Simulation summary

PBEsol run on gamma-copper(I) bromide [F4̄3m, cubic], under uniaxial strain of +1.6% in the [110] direction (remark: without LO-TO splitting) finished: highest optical phonon frequency at Γ = 145 cm⁻¹; vs experiment: unstrained CuBr (F-43m): highest zone-centre phonon 135 cm⁻¹ (77 K, inelastic neutron scattering)
PBEsol run on Ga₂TeSe, nanosheet, +2% in-plane uniaxial strain perpendicular to the shortest lattice vector finished: lowest Γ-point phonon frequency excluding acoustic modes (imaginary reported as negative) = 47.41 cm⁻¹
PBE run on CuPt-ordered In₂AsSb finished: formation enthalpy = -0.16 eV per atom
PET-MAD-S 1.6 (machine-learned potential) run on C15 CaPd2 [Fd-3m] finished: polycrystalline longitudinal sound velocity = 4.448 km/s, shear sound speed (polycrystalline) = 2.155 km/s, elastic Debye temperature θD = 270.4 K
PBEsol run on YAlInN₃ [P3m1, trigonal] finished: lowest Γ-point phonon frequency excluding acoustic modes (imaginary reported as negative) = 105.5 cm⁻¹
PBE run on Ta (tantalum) [Im3̄m, cubic] finished: DOS(EF) = 1.303 states/eV per atom, Fermi velocity averaged over the Fermi surface = 6.119 10⁵ m/s
SevenNet-l3i5 (machine-learned potential) run on PdNiSi [F-43m] finished: formation enthalpy = -0.17 eV per atom
HSE06 run on Sn₂PbSeTe₂ [P3m1, trigonal] finished: theoretical Eg (direct) = 0.513 eV
PBE run on SnSe (tin selenide), nanosheet, biaxial in-plane strain ε = -2% (remark: doubtful: the k-points may have missed a band edge, or a crossing of bands) finished: ionization potential = 3.89 eV
PET-MAD-S 1.6 (machine-learned potential) run on PbSi₂N₄ [Pm, monoclinic] finished: lowest Γ-point phonon frequency excluding acoustic modes (imaginary reported as negative) = 56.02 cm⁻¹
PBEsol run on Ba₂SrHf₃O₉ [P4/mmm, tetragonal] (remark: doubtful) finished: orientationally averaged effective hole mass (harmonic average) = 1.235 m_e
PBE run on MgZnF₄ [P4̄2₁m, tetragonal], (001) biaxial strain, ε∥ = +3%, ε⊥ = 0 finished: strain energy = 10.43 meV/atom, direction-averaged in-plane stress σip (positive for tension) = 4.983 GPa
PBE run on Cd₃ZnTe₂Se₂ [Cmm2, orthorhombic], +1% biaxial strain parallel to (010) finished: unit-cell parameter a = 8.974 Å, unit-cell parameter b = 8.872 Å, lattice parameter c = 6.348 Å, mass density = 5.361 g cm⁻³, average nearest-neighbor distance = 2.648 Å, d_min(Se–first shell) = 2.548 Å
LDA run on AsFeO₃ [R3m, rhombohedral], [11̄00]–[0001] shear strain: +6.75% finished: electron effective mass = 4.33 m_e
r2SCAN run on SrPbSe2 [R-3m] (remark: doubtful: it includes the strain energy of another functional's geometry) finished: formation enthalpy = -1.50 eV per atom
r2SCAN run on HfRhSi [P6̄2m, hexagonal] finished: formation enthalpy = -1.10 eV per atom